LaYNb2O8 (C2), neutral Y-on-Nb antisite (site 1 of 2), 24-atom cell by GGA-PBE -> theoretical largest E_g near the Fermi energy 3.462 eV, theoretical energy separation between the highest filled and lowest empty states 0.000 eV
SrPbTi2O6 (Pmm2) by BLYP -> theoretical largest E_g near the Fermi energy 2.111 eV, theoretical energy separation between the highest filled and lowest empty states 2.111 eV [lab value: Pb0.5Sr0.5TiO3 (alloy): optical gap = 3.55 eV (film)]
KCuO (I4/mmm), neutral Cu interstitial, 36-atom cell by PW91 -> theoretical largest E_g near the Fermi energy 0.521 eV, theoretical energy separation between the highest filled and lowest empty states 0.403 eV
cadmium zinc sulfide (CdZnS2) (P3m1) by PBE0@PBE -> theoretical largest E_g near the Fermi energy 3.285 eV, theoretical energy separation between the highest filled and lowest empty states 3.285 eV
ScGaO3 (R3c), Sn substituting for Sc, 25% Sn by GGA-PBEsol -> theoretical largest E_g near the Fermi energy 2.421 eV, theoretical energy separation between the highest filled and lowest empty states 0.000 eV
scheelite CaWO4, molybdenum dopant on a tungsten site (Mo(W)), 1 out of 4 by rSCAN -> theoretical largest E_g near the Fermi energy 3.966 eV, theoretical energy separation between the highest filled and lowest empty states 3.966 eV
SrHfO3 (Pnma), Ta substituting for Hf, 1 in 8 by r²SCAN (remark: doubtful: the moment doesn't fit the electron count, so bands are partly filled on this k-mesh) -> theoretical largest E_g near the Fermi energy 4.245 eV, theoretical energy separation between the highest filled and lowest empty states 0.000 eV [lab value: SrHfO3 (Pnma): band gap = 6.1 eV (film, spectroscopic ellipsometry)]
B3 ZnO, neutral zinc vacancy defect (Vac(Zn)), periodic cell with 32 atoms by r²SCAN (remark: doubtful: the moment doesn't fit the electron count, so bands are partly filled on this k-mesh) -> theoretical largest E_g near the Fermi energy 1.343 eV, theoretical energy separation between the highest filled and lowest empty states 0.000 eV [lab value: undoped ZnO (zinc blende, F-43m): band gap = 3.27 eV]
Al5P4As (Cm), neutral P vacancy (site 1 of 2), 30-atom cell by SCAN -> theoretical largest E_g near the Fermi energy 0.801 eV, theoretical energy separation between the highest filled and lowest empty states 0.302 eV
lithium aluminum sulfide (LiAlS2) (P3m1), cadmium dopant on an aluminum site (Cd(Al)), 1 out of 9 by GGA-PBEsol -> theoretical largest E_g near the Fermi energy 1.630 eV, theoretical energy separation between the highest filled and lowest empty states 0.000 eV
scandium aluminum oxide (ScAlO3) (R3c) by HSE06+D3(BJ) -> theoretical largest E_g near the Fermi energy 6.717 eV, theoretical energy separation between the highest filled and lowest empty states 6.717 eV
demicheleite-(Br) (BiSBr) by PBE+D3(BJ) -> theoretical largest E_g near the Fermi energy 1.893 eV, theoretical energy separation between the highest filled and lowest empty states 1.893 eV [lab value: band gap = 1.95 eV (experimental value quoted from Springer Materials)]